Task: estimate the r2SCAN+rVV10 result for V3Ba2O9 (P21) (+1% biaxial strain parallel to (001)).
Answer: V/N 14.7 Å^3/atom
In experiments on unstrained V3Ba2O9 (P21), the volume is 14.70 Å³/atom (diffraction).

Q: What does r2SCAN+rVV10 give for YbPd2Si2 (I4/mmm) (remark: doubtful: it includes the strain energy of another functional's geometry)?
A: The heat of formation is -0.90 eV atom⁻¹.

Q: What does PET-OMat-S (machine-learned potential) give for Ga3AgSc2 (Pmm2) (at p = 8 GPa)?
A: The V/N is 17.0 Å^3/atom.

Q: What does r2SCAN-L give for InZn2Hf3 (P4/mmm)?
A: The V/N is 19.0 Å^3/atom.